trigonal HfTi2Te6 (space group P-31m) | DFT (LDA) (remark: doubtful: it includes the strain energy of another functional's geometry) | formation energy from the elements -0.73 eV/atom
orthorhombic Ru3GaAl2 (space group Cmmm), (010) face, 19.0 Å film | DFT-PBEsol | specific surface energy 2.59 J/m²
VCo3Ga2 (space group P4/mmm) | DFT (LDA) | density of states within about 0.2 eV of the Fermi energy 0.737 states/eV per atom
rhombohedral PdNiCu2 (space group R-3m) | DFT-PBEsol | volume per atom 12.0 Å³ per atom
cubic SnPo (space group F-43m), (110) face, 10.2 Å film | DFT (LDA) | CBM depth below vacuum 4.44 eV
rhombohedral Nb3N2 (space group R-3c), (10-11) face, 8.7 Å film | TM | density of states within about 0.2 eV of the Fermi energy 0.485 states/eV per atom
orthorhombic Ag2CdSiS4 (space group Pmn2_1), Bi incorporated on the Cd sublattice (BiCd), 1 in 4 | HISS | calculated largest energy gap near the Fermi level 1.548 eV | calculated E_gap (HOMO-LUMO) 1.548 eV | total spin moment per cell 1 Bohr magnetons | largest local magnetic moment (spin contribution) 0.348 Bohr magnetons; vs experimental value: undoped Ag2CdSiS4 (Pmn21): band gap 2.56 eV (powder, diffuse reflectance)
orthorhombic Ti5C4O (space group Immm) | PBEsol+DMFT | largest paramagnetic-state d-shell local moment at long times 0.041 Bohr magnetons | largest instantaneous d-electron local moment 1.508 Bohr magnetons | quasiparticle mass renormalization 1.113
tetragonal Ag2GaBO4 (space group I-4), (100) face, 4.8 Å film | DFT-HSE06 | calculated direct gap E_g,dir 3.066 eV
cubic PdSnS (space group P2_13) | DFT-HSE06 | formation energy from the elements -0.57 eV/atom
monoclinic SrSnS2 (space group Cm), (010) face, 11.7 Å film | DFT-HSE06 | calculated direct gap E_g,dir 2.093 eV
trigonal Ba5Sr2Au2 (space group P-3m1), (11-20) face, 4.5 Å film | DFT-HSE06 | workfunction 2.38 eV
L21 TiRu2Si, (110) face, 6.3 Å film | DFT-PBEsol | specific surface energy 2.75 J/m²
monoclinic BaPt2AsSb (space group P2_1/m), (010) face, 9.3 Å film | r2SCAN-L (remark: doubtful: it includes the strain energy of another functional's geometry) | specific surface energy 0.62 J/m²
tetragonal CrSnO4 (space group I-4m2), (100) face, 3.8 Å film | DFT-r2SCAN | CBM depth below vacuum 6.03 eV
orthorhombic Cu2O3 (space group Fdd2), (010) face, 8.9 Å film | HLE16 | ionization potential 8.56 eV